Calculated properties

[DFT-r2SCAN] MgSc2SiO6 (space group R-3): compression modulus = 158 GPa
[DFT (LDA)] LaGeBi2 (space group P4/mmm): compression modulus = 67 GPa
[EAM (force field)] PtNi3 (space group I4/mmm): compression modulus = 209 GPa
[PET-OMat-S (machine-learned potential)] FeVO4 (space group Cmmm): compression modulus = 172 GPa; vs expt.: FeVO4 (P2/c): bulk modulus = 174 GPa (high-pressure powder XRD)
[DFT-PBEsol] ZrSc3N4 (space group Pm-3m): compression modulus = 231 GPa
[rVV10] C5H4N2O3Te2 (space group P-1) (remark: doubtful: the cell isn't fully relaxed): compression modulus = 17 GPa
[Stillinger-Weber (force field)] Hg2Zn3Se2STe2 (space group P1), P1-ordered, unlike-pair fraction 59%: compression modulus = 65 GPa
[PET-OMat-S (machine-learned potential)] In3GaTa4O16 (space group C2): compression modulus = 170 GPa